Computed values

mBJ predicts that CsClF6 (R-3m) has a photon energy at which the absorption coefficient reaches 10 μm⁻¹ of 3.868 eV, a reflectance at 589 nm of 6.986 %, a 589 nm refractive index of 1.718, an optical extinction coefficient at a wavelength of 589 nm of 0.000, a 193 nm refractive index of 1.598 and an optical extinction coefficient at a wavelength of 193 nm of 0.000.
vdW-DF-C09 gives CH4N2S (P2_1/c, monoclinic) (at 2 GPa) a harmonic mean of the directional hole effective masses of 2.295 m₀.
MACE-MPA-0 (machine-learned potential) predicts that MnNi5P (P4/mmm, tetragonal) has a lowest optical-branch frequency at the BZ center (negative for an imaginary mode) of 134.2 cm^-1.
SevenNet-l3i5 (machine-learned potential) gives W (Pm-3n) (-2% uniaxial strain along [111]) an atomic volume of 16.4 Å^3/atom. As measured, unstrained W (Pm-3n) has a volume of 16.42 Å³/atom (diffraction).
DFT-PBEsol predicts that PbIn2Te4 (I422, tetragonal) has a harmonic mean of the directional hole effective masses of 0.528 m₀.
BEEF-vdW predicts that Hf2Ti2Mn3Ir (Pmmm, orthorhombic) (+1.6% biaxial strain in the (100) plane) has an electronic density of states near the Fermi level (within about 0.2 eV) of 0.767 states/eV per atom, a spin polarization near the Fermi level of -51.88 % and a largest on-site spin moment of 0.630 μB.
HISS predicts that Ag6Ge2O7 (P2_1, monoclinic) (+2% uniaxial strain along [001]) has a computed electronic band gap of 1.89 eV.
DFT-PBEsol gives Rb2O (Pnma) (on the lattice of K2O) a G_Hill of 19.90 GPa, a VRH Young's modulus of 53.38 GPa, a Hill-averaged Poisson ratio of 0.341, a longitudinal acoustic velocity (polycrystalline average) of 3.972 km s⁻¹ and a transverse elastic wave velocity in the polycrystal of 1.950 km s⁻¹.
DFT (r2SCAN) gives Sr2Pd2Ag (Immm) a lowest optical-branch frequency at the BZ center (negative for an imaginary mode) of 70.94 cm^-1.
DFT (r2SCAN) gives AlBPSb (Pm, monoclinic) a ρ of 4.094 g/cc, a mean nearest-neighbor separation of 2.178 Å, a unit-cell edge length a of 6.200 Å, a b of 3.722 Å, a cell length c of 6.698 Å and a lattice angle β of the conventional cell of 90.67 °.
hybrid DFT (HSE06) predicts that In2S3 (Cc) (-1.5% uniaxial strain along [010]) has an electron band mass of 0.24 m₀.
optPBE-vdW gives Bi (Pnma, orthorhombic) (at 6 GPa) an atomic volume of 30.0 Å^3/atom. Measurements on Bi (R-3m) at ambient pressure find a volume of 34.99 Å³/atom (4 K, diffraction).
DFT-PBEsol predicts that ErIrSi3 (I4mm) (+1.6% uniaxial strain along [001]) has a mean transverse strain ε_trans of -0.567 %.
hybrid DFT (HSE06) gives Na3SeO4F (I4/mcm, tetragonal) a computed electronic band gap of 5.68 eV.
rVV10 gives C6H3Cl3 (C2/c, monoclinic) a harmonic mean of the directional hole effective masses of 1.825 m₀.
DFT-PBEsol gives Zr6ZnSb2 (P-62m, hexagonal) (at 1 GPa) an electronic density of states near the Fermi level (within about 0.2 eV) of 0.636 states/eV per atom.